compound, symmetry, system, theory, remark, result, measured
W2Mo2Se3STe4, -, "sheet, +1.5% biaxial strain in its plane", PBEsol, -, calculated minimum direct energy gap 1.160 eV, -
ordered Hf0.5Zr0.25Ti0.25O2, "Pm, #6", -3.6% uniaxial strain along [001], HSE06, -, calculated minimum direct energy gap 4.659 eV, -
Rb5AgTe3, P-62m, at 2 GPa, r²SCAN, -, electron band mass 0.27 m₀, -
ordered Zn0.25Cd0.75S, "P-43m, #215", P-42m order, PBE, -, calculated band gap 1.21 eV, -
InAl6Sb7, R3m, -, PET-OMat-S (machine-learned potential), -, volume per atom 31.1 Å³/atom, -
HfTiVN3, "I4mm, #107", +1.2% biaxial strain in the (001) plane, PBEsol, -, mean density of states in a window of roughly ±0.2 eV centred on EF 0.550 states/eV per atom; energy difference ΔE with respect to the unstrained lattice 6.060 meV/atom; half-trace of the in-plane stress tensor (compression negative) 8.145 GPa, -
Mg2GeCrO5, "P4/nmm, #129", -, r²SCAN, -, largest local magnetic moment (spin contribution) 3.630 Bohr magnetons, -
TiSi2O6, C2, -, MACE-MPA-0+D3(BJ) (machine-learned potential), -, volume per atom 14.4 Å³/atom, -
KLaRu2O6, "I-42m, #121", -1.5% biaxial strain in the (001) plane, PBEsol, -, calculated band gap 0.00 eV, -
ordered AlP0.25As0.75, "Pmm2, #25", -, r2SCAN+D3(BJ), -, volume per atom 22.0 Å³/atom, -
Fe3Co10Ni, P3m1, -, PBE, -, mean density of states in a window of roughly ±0.4 eV centred on EF 1.173 states/eV per atom; DOS spin polarization near EF -38.16 %; largest local magnetic moment (spin contribution) 2.196 Bohr magnetons, -
InAlO3, "R3m, #160", +1.6% uniaxial strain along [0001], SevenNet-l3i5+D3(BJ) (machine-learned potential), without LO-TO splitting, maximum zone-center phonon frequency (no LO-TO splitting) 624 1/cm, -
ScB2N3, Fmm2, -, r2SCAN+rVV10, -, volume per atom 9.9 Å³/atom, -
ThOSe, "P4/nmm, #129", on the lattice of ThOTe, PBE0, -, calculated minimum direct energy gap 2.670 eV, "unstrained ThOSe (P4/nmm): band gap = 1.65 eV (single crystal, single-crystal optical absorption)"
TiSn2S6, -, "isolated sheet, +2.25% biaxial strain in its plane", PBEsol, -, ionization potential 6.61 eV, -
ordered Ba1.5Sr0.5H3NSe6, "P-6, #174", at 8 GPa, r²SCAN, -, volume per atom 19.7 Å³/atom, -
CdAl2CGe, "P3m1, #156", -, PBE, -, ΔHf 0.20 eV/atom, -
CoNi7Si3Ge, Pm, -1.2% uniaxial strain along [001], RPBE, -, calculated band gap 0.00 eV, -
CaCdZnS3, P3m1, +2% biaxial strain in the (0001) plane, PBE, -, volume per atom 26.3 Å³/atom, -
InGa5Te6, -, "isolated sheet, -2.4% biaxial strain in its plane", PBEsol, -, calculated band gap 1.33 eV, -
AsSI, "Pnma, #62", +1% biaxial strain in the (001) plane, PBE0@PBE, -, calculated band gap 2.69 eV, -
RbAgI2, "P-3m1, #164", at 1 GPa, PBEsol, without LO-TO splitting, maximum zone-center phonon frequency (no LO-TO splitting) 106 1/cm, -
HfNbS4, -, isolated sheet, r²SCAN, -, electron work function 5.45 eV, -
ordered W0.5Mo0.5Te2, "P-6m2, #187", -, LDA, -, G_VRH 38.58 GPa; aggregate Young's modulus Y (VRH) 90.38 GPa; elastic constant C11 146.8 GPa; elastic constant C12 30.79 GPa; elastic constant C13 14.22 GPa, -
ordered In0.25Ga0.75P, "R3m, #160", -, GW (G0W0@PBE), -, calculated band gap 1.68 eV, -
GeTiO3, Pm-3m, -, LDA, -, ΔHf -2.36 eV/atom, -
AlN, -, isolated sheet, PBE, -, ionization potential 5.23 eV, -
ε-FeSi, P213, "+1% biaxial strain in the (111) plane, other dimensions held", CHGNet 0.3.0 (machine-learned potential), -, energy difference ΔE with respect to the unstrained lattice 1.350 meV/atom; half-trace of the in-plane stress tensor (compression negative) 1.966 GPa, -
TiReS4, P-3m1, -, optB88-vdW, -, largest local magnetic moment (spin contribution) 0.002 Bohr magnetons, -
TiN, -, "-4.5% biaxial strain in the (001) plane, other dimensions held", revPBE, without LO-TO splitting, maximum zone-center phonon frequency (no LO-TO splitting) 645 1/cm, -
Sb2Te3, "R-3m, #166", -, PET-MAD-S 1.6+D3(BJ) (machine-learned potential), -, volume per atom 32.9 Å³/atom, "volume = 31.97 Å³/atom (302 K, diffraction)"
MnFe2PdNi8, "P4mm, #99", -, PBE, -, volume per atom 11.6 Å³/atom, -